First-principles data

compound	symmetry	system	functional	theoretical Eg^dir [eV]	experimental value
MgIn2Se4 (magnesium indium selenide)	#166	2D slab, 2-layer slab	HSEsol	1.321	-
AlN (aluminium nitride)	#225	-	hybrid DFT (HSE06)	7.156	AlN (F-43m): smallest direct gap 5.93 eV (film, spectroscopic ellipsometry)
In5Sb4Bi	Imm2	(100) surface, 9.3 Å film	AM05	0.779	-
scandium copper indium oxide ScCu2InO4	#12	-	hybrid DFT (HSE06)	2.831	-